Calculated properties

Task: estimate the r²SCAN result for a random alloy of Zr0.625V0.375O2 (space group P21/c) (remark: The cell didn't keep the structure that is given, since its atoms lie 0.33 Å (rms) from their sites, so its values are those of a distorted form).
Answer: atomic volume 11.0 Å3/atom

Task: estimate the r²SCAN+rVV10 result for Ac2GeI2 (space group R-3m).
Answer: atomic volume 41.2 Å3/atom

Task: estimate the r²SCAN+rVV10 result for CsCuUTe3 (space group Cmcm).
Answer: atomic volume 34.7 Å3/atom

Task: estimate the r²SCAN result for Li2RuSnN (space group P4/mmm).
Answer: atomic volume 13.2 Å3/atom

Q: What does r²SCAN+rVV10 give for a substitutionally disordered alloy of Mo(Se1−xTex)2 (x = 0.6335) (space group P6_3/mmc)?
A: The atomic volume is 24.0 Å3/atom.

Q: What does r²SCAN give for a substitutionally disordered alloy of AgAlxGa1−xSe2 (x = 0.375) (space group I-42d)?
A: The atomic volume is 24.8 Å3/atom.

Q: What does r²SCAN give for KCr4O8 (space group I4/m)?
A: The atomic volume is 10.7 Å3/atom.

Q: What does r²SCAN give for a substitutionally disordered alloy of CoxIr1−xAl (x = 0.733) (space group Pm-3m)?
A: The atomic volume is 12.0 Å3/atom.

Q: What does r²SCAN+rVV10 give for a random alloy of ZnSn0.875Si0.125As2 (space group I-42d)?
A: The atomic volume is 24.5 Å3/atom.

Task: estimate the r²SCAN+rVV10 result for YbBiCl6 (space group C2).
Answer: atomic volume 29.8 Å3/atom

Q: What does r²SCAN give for a random alloy of Ta0.25Mo0.75 (space group Im-3m)?
A: The atomic volume is 16.1 Å3/atom.

Task: estimate the r²SCAN+rVV10 result for SiS2 (space group P21/c).
Answer: atomic volume 22.9 Å3/atom
Measurements on SiS2 (I-42d) find a volume of 21.34 Å³/atom (diffraction).